DFT results

hybrid DFT (HSE06) predicts that Sc3MoN4 (I-43m) has a theoretical electronic band gap of 1.57 eV.
As measured, LaOs2 (Fd-3m) has a band gap of 0 eV (C15, a metal, no gap). r2SCAN+rVV10 predicts that C15 LaOs<sub>2</sub> has a theoretical electronic band gap of 0.00 eV.
HSE06 with spin-orbit coupling gives BiScS<sub>3</sub> (Pnma) a theoretical electronic band gap of 1.80 eV.
DFT (r2SCAN) gives Sc<sub>4</sub>CoNi<sub>2</sub> (I4/mmm) a theoretical electronic band gap of 0.00 eV.
Measurements on SrHfO3 (cubic perovskite, Pm-3m) find a band gap of 6.1 eV. r2SCAN+rVV10 gives SrHfO<sub>3</sub> (Cmcm) a theoretical electronic band gap of 4.59 eV.
hybrid DFT (HSE06) gives Ba<sub>4</sub>Sb<sub>2</sub>O<sub>9</sub> (P6<sub>3</sub>/m) a theoretical electronic band gap of 4.90 eV.
hybrid DFT (HSE06) predicts that C<sub>6</sub>ON<sub>4</sub> (P2<sub>1</sub>/c) has a theoretical electronic band gap of 5.80 eV.
GW (G0W0 from r2SCAN) predicts that FeSbSe (P2<sub>1</sub>/c) (start: r²SCAN) has a theoretical electronic band gap of 0.82 eV.
hybrid DFT (HSE06) gives Dy<sub>2</sub>AlS (Cmcm) (remark: 4f levels left out) a theoretical electronic band gap of 0.00 eV.
Experimentally, CaSb2O6 (P-31m) has a band gap of 5.0 eV (powder, optical). hybrid DFT (HSE06) gives rosiaite-type CaSb<sub>2</sub>O<sub>6</sub> a theoretical electronic band gap of 4.74 eV.
hybrid DFT (HSE06) gives Ca7V3N9 (P21/m) a theoretical electronic band gap of 1.23 eV.
GW (G0W0 from r2SCAN) predicts that Ca<sub>5</sub>Al<sub>2</sub>Si<sub>2</sub>N<sub>8</sub> (Pbcn) has a theoretical electronic band gap of 4.73 eV.
hybrid DFT (HSE06) predicts that CaBi<sub>2</sub>SnO<sub>6</sub> (R3) has a theoretical electronic band gap of 4.34 eV.
an optimally tuned hybrid with spin-orbit coupling gives ordered BeTe<sub>0.5</sub>Se<sub>0.5</sub> (I-42d) a theoretical electronic band gap of 3.26 eV.
hybrid DFT (HSE06) gives Ge2Te (Cmcm) a theoretical electronic band gap of 0.00 eV.
hybrid DFT (HSE06) predicts that MgHgZn<sub>2</sub>Se<sub>4</sub> (I-42m) has a theoretical electronic band gap of 1.98 eV.
G0W0 with spin-orbit coupling gives NaTaN<sub>2</sub> (R-3m) a theoretical electronic band gap of 2.25 eV.
hybrid DFT (HSE06) gives AgHgS (C2/m) a theoretical electronic band gap of 1.94 eV.
As measured, CeTi2O6 (C2/m) has a band gap of 2.7 eV. HSE06 with spin-orbit coupling gives CeTi<sub>2</sub>O<sub>6</sub> (C2/m) a theoretical electronic band gap of 3.62 eV.
DFT (r2SCAN) predicts that Al<sub>2</sub>MoO<sub>6</sub> (P4<sub>2</sub>/mnm) has a theoretical electronic band gap of 1.20 eV.
Measurements on CoSbS (Pbca) find a band gap of 0.69 eV (undoped, from high-temperature resistivity, Arrhenius fit of resistivity). r2SCANh gives CoSbS (P213) a theoretical electronic band gap of 1.40 eV.
hybrid DFT (HSE06) predicts that Mg2SnO4 (P4122) has a theoretical electronic band gap of 4.75 eV.
Measurements on Li2CdGeS4 (Pmn21) find a band gap of 3.15 eV. DD-RSH-CAM with spin-orbit coupling predicts that wurtzite-stannite Li<sub>2</sub>CdGeS<sub>4</sub> has a theoretical electronic band gap of 4.34 eV.
hybrid DFT (HSE06) predicts that K2PdTe2 (Immm) has a theoretical electronic band gap of 0.90 eV.
hybrid DFT (HSE06) predicts that ZnP (Pbca) has a theoretical electronic band gap of 1.37 eV.
Experiment gives GeSe2 (amorphous) an optical gap of 2.2 eV (optical absorption). HSE06+D3 predicts that GeSe<sub>2</sub> (P4<sub>2</sub>/nmc) has a theoretical electronic band gap of 1.15 eV.
hybrid DFT (HSE06) predicts that Hg<sub>8</sub>Cd<sub>3</sub>MnTe<sub>12</sub> (P1) has a theoretical electronic band gap of 0.63 eV.
hybrid DFT (HSE06) gives Rh<sub>2</sub>In (Pnma) a theoretical electronic band gap of 0.00 eV.
r2SCANh gives Ba7SrTa16O48 (P-31m) a theoretical electronic band gap of 5.73 eV.
hybrid DFT (HSE06) predicts that In<sub>24</sub>RuAs<sub>7</sub>Se<sub>24</sub> (P1) has a theoretical electronic band gap of 0.91 eV.
hybrid DFT (HSE06) gives CsHg<sub>2</sub>Br<sub>5</sub> (P2<sub>1</sub>/m) a theoretical electronic band gap of 2.94 eV.
DD-RSH-CAM with spin-orbit coupling predicts that Ag<sub>4</sub>HgGe<sub>2</sub>S<sub>7</sub> (Cc) has a theoretical electronic band gap of 2.02 eV.